Ba2ZrPbO6 (Fm-3m)
functional: optB88-vdW
remark: doubtful
hole effective mass (harmonic mean over directions): 1.283 m0

Zr3TiPt4Si4 (Pm)
functional: PBEsol
heat of formation: -1.2 eV per atom

HfZr3O8 (Pmmm), under 3 GPa pressure
functional: optB86b-vdW
remark: doubtful
hole effective mass (harmonic mean over directions): 0.716 m0

chromite (FeCr2O4)
functional: r2SCAN+rVV10
maximum site-projected spin moment: 3.219 μB

Mn2Fe3Co3 (Pmm2)
functional: MACE-MPA-0 (machine-learned potential)
remark: without LO-TO splitting
highest phonon wavenumber at q = 0 (without LO–TO splitting): 215 cm⁻¹

TaSi5C6 (Pm)
functional: PBE
cell volume per atom: 11 A^3/atom

MgZn5O6 (P3m1), (0001) biaxial strain, ε = -1%
functional: HSE06@PBE
calculated Eg: 2.8 eV

InAl2GaO6 (R3), +3% (0001) biaxial strain, out-of-plane dimension fixed
functional: PBE
strain energy: 26.38 meV per atom
mean in-plane stress σ∥ (positive = tensile): 13.60 GPa

ScGaSe2Te (R3m)
functional: MACE-MPA-0 (machine-learned potential)
remark: doubtful: it includes the strain energy of another functional's geometry
heat of formation: -0.9 eV per atom

Ga8N5P3 (P3m1), (0001) biaxial strain, ε = +3%
functional: PBE
strain energy: 17.14 meV per atom
mean in-plane stress σ∥ (positive = tensile): 5.979 GPa

Zr2FeCu3 (R-3m), at the lattice parameters of Zr2FePt3
functional: WC
magnetization M: 0.1 μB/atom

Sr2TiSnO6 (I4/m)
functional: PBE
heat of formation: -2.7 eV per atom

barium (P6_3/mmc)
functional: revTPSS
calculated Eg: 0.0 eV
measured: Ba (phase not stated): band gap = 0 eV (metallic, no gap)

half-Heusler ErNiSb (F-43m), (001) biaxial strain, ε = -2.25%
functional: RPBE
calculated Eg: 0.0 eV

Fe6CoPdNi2 (P4mm), -1.5% [100] uniaxial strain
functional: PET-OMat-S (machine-learned potential)
strain energy: 0.960 meV per atom
σ (uniaxial, tension positive): -1.721 GPa

TiIr2PdSi4 (Pm), at the lattice parameters of TiIr2NiSi4
functional: PBEsol
mean distance to the closest neighbouring atom: 2.421 Å
⟨d⟩ from the Pd site to its 6 NNs: 2.519 Å

Pt3PdGe2Si2 (Pm), +0.8% [100] uniaxial strain
functional: PET-OMAD-S (machine-learned potential)
cell volume per atom: 15 A^3/atom

HfZr2TiSe8 (P-4m2)
functional: PBE
mass per unit volume: 6.117 g/cm3
mean distance to the closest neighbouring atom: 2.664 Å
unit-cell edge length a: 4.599 Å
lattice constant c: 13.36 Å
⟨d⟩ from the Se site to its 2 NNs: 2.665 Å

Al2PSb (R3m), -1.5% biaxial strain in the (10-10) plane
functional: PBEsol
strain energy: 4.694 meV per atom
mean in-plane stress σ∥ (positive = tensile): -2.027 GPa

Co2MnTi (Fm-3m)
functional: PBEsol
magnetization M: 1.2 μB/atom

TaC (P63/mmc)
functional: r²SCAN
cell volume per atom: 13 A^3/atom
measured: TaC (Fm-3m): volume = 11.04 Å³/atom (diffraction)

Mg3Cd5S7Se (P3m1), at the lattice parameters of Mg3Zn5S7Se
functional: HSE06@PBE
calculated Eg: 2.5 eV

cubic rubidium cadmium fluoride (Pm-3m), shear strain of +0.75% between the [001] and [110] directions
functional: PBE+SOC
calculated lowest direct band-gap energy E_dir: 4.332 eV

Hf2Sn2SSe7, atomically thin sheet
functional: PBE+SOC
workfunction: 5.8 eV

TiTaC2 (C2/m)
functional: PBEsol
cell volume per atom: 10 A^3/atom

GeSb2Se4, atomically thin sheet
functional: HSEsol
remark: doubtful: the step to a band edge, which was taken from another method's bands, may not hold here
ionization potential (IP): 5.1 eV

Ga3N2P (P6_3mc), under 1.5 GPa pressure
functional: PBEsol
density of states N(E) averaged over approximately EF ± 0.4 eV: 0.067 states/eV per atom

Zr3GeO8 (P-4m2)
functional: PBEsol
heat of formation: -3.0 eV per atom

PbSiC2 (R3m)
functional: PBE0@PBE
calculated Eg: 2.0 eV

MgZnO2 (P-4m2), +2.4% biaxial strain in the (001) plane, other dimensions held
functional: PBE
CBM effective mass: 0.25 m0

InGaSe2 (R3m)
functional: r2SCAN+D3(BJ)
remark: without LO-TO splitting
highest phonon wavenumber at q = 0 (without LO–TO splitting): 274 cm⁻¹

Cd4SSe2Te (P3m1)
functional: TASK
hole effective mass (harmonic mean over directions): 0.383 m0